Computed values

[HSE06+D3] elemental sulfur (P3221, no. 154), +1.5% uniaxial strain along [0001]: calculated smallest direct gap = 3.467 eV, energy relative to the unstrained cell = 2.379 meV/atom, uniaxial stress, positive in tension = 1.988 GPa
[r2SCAN meta-GGA] Ti2NiAl8 (P4/mmm, no. 123): density of states within about 0.4 eV of the Fermi level = 0.450 states/eV per atom
[DD-r²SCANH+SOC] MgZn3S3Se (Amm2, no. 38): calculated band gap = 3.69 eV
[PET-MAD-S 1.6 (machine-learned potential)] RaSnF6 (R-3), at 6 GPa: volume = 13.9 Å³/atom
[r²SCAN+rVV10] SnGeSi2O8 (C2/m, no. 12): hole mass (harmonic mean over directions) = 1.317 m_e
[vdW-DF-cx] Pt4Pb (I4/m, no. 87): lowest optical phonon at the zone centre (negative if imaginary) = 69.50 cm⁻¹
[DFT (PBEsol)] CaAu2GaAl (I-4m2, no. 119): bulk modulus = 85 GPa
[DFT (PBEsol)] Ba2AsTaO6 (Fm-3m, no. 225): transverse speed of sound in a polycrystal = 3.204 km/s, elastic Debye temperature = 440.8 K
[DFT (PBEsol)] KLaIn2Br6 (R3, no. 146): lowest optical phonon at the zone centre (negative if imaginary) = 31.27 cm⁻¹, mean electronic relative permittivity = 3.810, long-wavelength refractive index (mean over directions) = 1.952, birefringence (extraordinary less ordinary index) = -0.042
[SevenNet-l3i5 (machine-learned potential)] Ta4Ti2C3 (P31m, no. 157): volume = 13.8 Å³/atom
[WC] LaSc2NC2 (P-3m1, no. 164): density of states within about 0.2 eV of the Fermi level = 0.951 states/eV per atom
[MVS] Na4BaAs2 (R-3m, no. 166): mean electron effective mass = 0.18 m_e
[WC] Ag2BaGeCl6 (R3, no. 146): mean electron effective mass = 1.12 m_e
[PET-OMat-S (machine-learned potential)] NbTaMo4 (Cmmm, no. 65): volume = 16.5 Å³/atom
[DFT (PBEsol)] Y2Ru3Ni (R-3m, no. 166), on the lattice of Sc2Ru3Ni: resistivity times mean free path, ρλ (along c) = 59.27 10⁻¹⁶ Ω m²
[HISS] PdCuAl2 (Fm-3m, no. 225): calculated band gap = 0.00 eV
[LDA+SOC] VZn5 (P2/m, no. 10), on the lattice of ZrZn5: density of states within about 0.2 eV of the Fermi level = 0.463 states/eV per atom
[DFT (PBEsol)] CdZnGeSe4 (I-4, no. 82), -2.4% uniaxial strain along [100]: energy relative to the unstrained cell = 1.257 meV/atom, uniaxial stress, positive in tension = -0.647 GPa
[MS-PBEl] SrZrP2O8 (P-3m1, no. 164): hole mass (harmonic mean over directions) = 2.255 m_e
[DFT (PBEsol)] CsYCdCl6 (P312) (remark: doubtful): hole mass (harmonic mean over directions) = 5.512 m_e
[GW (G0W0@r²SCAN)] MgGa2SnN4 (I-42m, no. 121): calculated band gap = 2.51 eV
[SevenNet-0 (machine-learned potential)] KMgZnBO3Br2 (R3, no. 146): formation energy = -2.07 eV/atom
[DD-RSH-CAM] indium orthotantalate (Cmmm, no. 65), -1% uniaxial strain along [100]: calculated smallest direct gap = 5.099 eV
[DFT (PBEsol)] MgZnO2 (P-4m2, no. 115), -2% uniaxial strain along [001]: volume = 11.8 Å³/atom
[LC-ωPBE] Au2Ga2Te3Se (C2, no. 5), -3.6% biaxial strain in the (001) plane, other dimensions held: calculated smallest direct gap = 4.790 eV
[DFT (PBEsol)] MgCdZnTe3 (P1, no. 1): transverse speed of sound in a polycrystal = 1.746 km/s, elastic Debye temperature = 184.3 K
[r2SCAN meta-GGA] Ti3Zr (Cmmm): formation energy = 0.12 eV/atom
[DFT (PBEsol)] Ti3WZn2 (P4/mmm, no. 123): resistivity times mean free path, ρλ (in the basal plane) = 9.798 10⁻¹⁶ Ω m², resistivity times mean free path, ρλ (along c) = 26.24 10⁻¹⁶ Ω m², Poisson's ratio (Hill average) = 0.312, longitudinal speed of sound in a polycrystal = 5.173 km/s, transverse speed of sound in a polycrystal = 2.702 km/s, elastic Debye temperature = 362.8 K
[r2SCAN meta-GGA] GaInPSb (I212121, no. 24): lowest optical phonon at the zone centre (negative if imaginary) = 60.50 cm⁻¹
[PET-OMat-S (machine-learned potential)] MnSnN2 (I-42d, no. 122) (remark: not the ground state): bulk modulus = 125 GPa
[r²SCAN+SOC] InGa2NAs2 (Imm2, no. 44), +3.38% shear strain between [100] and [001]: density of states within about 0.2 eV of the Fermi level = 0.042 states/eV per atom, energy relative to the unstrained cell = 4.033 meV/atom, shear stress = 1.913 GPa
[HSE06 hybrid DFT] lanthanum copper oxysulfide (P4/nmm, no. 129): calculated smallest direct gap = 2.910 eV; vs experimental value: band gap 3.1 eV